formula & space group & case & experiment & theory & remark & result \\
\hline
GaBaBO$_{3}$H$_{2}$ & P6$_{3}$/m & - & - & PBE0@PBE & - & computed widest band gap in the vicinity of the Fermi level 5.690 eV; computed highest occupied to lowest unoccupied eigenvalue gap 5.690 eV \\
GeS & R3m & C substituting for Ge, under -3% of biaxial strain in the (0001) plane, 1 in 16 & - & GGA-PBEsol & doubtful: it relaxed to a cell whose proportions differ from the given one's by over 8% & substitutional energy 3.79 eV \\
NiPtV & Imm2 & (010)-oriented surface, thickness t = 3.7 Å & - & RPBE & - & DOS within ~0.2 eV of E$_{F}$ 2.093 states/eV per atom \\
alpha-cristobalite SiO$_{2}$ & - & (001)-oriented surface, thickness t = 8.6 Å & bulk SiO2 (P42/mnm): optical gap 8.75 eV (single crystal, 290 K, optical absorption threshold) & HSE06@PBE & - & computed minimum direct energy gap 5.707 eV \\
TaC & - & slab model of the (001) surface, approx. thickness 9 Å, Hf instead of the outermost Ta & - & GGA-PBEsol & - & DOS within ~0.2 eV of E$_{F}$ 0.255 states/eV per atom \\
NiO & P4$_{2}$/mmc & - & NiO (cubic, Fm-3m): formation enthalpy -240 kJ/mol (298 K) & r2SCAN meta-GGA & doubtful: it includes the strain energy of another functional's geometry & formation enthalpy -1.09 eV atom⁻¹ \\
chalcopyrite SnCdAs$_{2}$ & - & (110)-oriented surface, thickness t = 4.3 Å & SnCdAs2 (I-42d): electron affinity 4.9 eV & PBEsol+D3(BJ) & - & CBM depth below vacuum 4.23 eV \\
Al$_{5}$Ti$_{2}$ & R-3m & neutral O$_{\mathrm{i}}$, in the titanium-rich limit, using a cell of 28 atoms & - & MACE-MPA-0 (machine-learned potential) & - & formation energy -5.64 eV \\